Calculations on orthorhombic PdSe2 (Pbca) with r2SCAN+rVV10 yield a rigidity modulus of 22 GPa and a tensile modulus of 57 GPa. Calculations on triclinic In17CrMo3O36 (P1, No. 1) with DFT-r2SCAN (remark: the magnetic order is undecided) yield a net magnetic moment μ of 0.05 Bohr magnetons per atom. Calculations on dehydroxylated pyrophyllite (Al2Si4O11) with r2SCAN+rVV10 yield an exfoliation energy (E_exf) of 15.0 meV Å⁻² and an exfoliation energy without dispersion correction of 3.8 meV Å⁻². Calculations on monoclinic Ca3InV4(PO4)8 (Cm, No. 8) with r2SCAN+U yield an enthalpy of formation of -2.68 eV atom⁻¹. Calculations on tetragonal Tl2ZnSnTe4 (I-42m, No. 121) with DFT-HSE06 yield a net magnetic moment μ of 0.00 Bohr magnetons per atom. Calculations on SbSiTe3 (R-3) with HSE06 with spin-orbit coupling where it matters, averaged at 300 K, over all directions yield an average hole effective mass (HSE06) of 0.54 m_0. With DFT-r2SCAN, we obtain for ZnBe3O4 (I-42m) a net magnetic moment μ of 0.00 Bohr magnetons per atom. With r2SCAN+rVV10, we obtain for Y3Te2Se (C2/m) a volume per atom of 27.2 Å^3/atom. Calculations on Cs2NaSbCl6 double perovskite (Fm-3m) with r2SCAN+rVV10 yield a ρ of 3.40 g/cc, a decomposition energy (negative if stable) of -4 meV per atom and a cohesive energy E_c of 3.20 eV atom⁻¹. Calculations on a (21-30)-oriented surface of hexagonal BaAg3Te3 (P6_3/m, No. 176) with DFT-r2SCAN yield a workfunction of 5.04 eV. Calculations on L12 LaSn3 (spin polarization neglected) with DFT-r2SCAN yield a volume per atom of 27.7 Å^3/atom. When LaSn3 (Pm-3m) is measured, the volume is 27.34 Å³/atom (diffraction). Calculations on a (10-10)-oriented surface of hexagonal BaMo3Te3 (P6_3/m, No. 176) with r2SCAN+rVV10 yield a workfunction of 2.80 eV.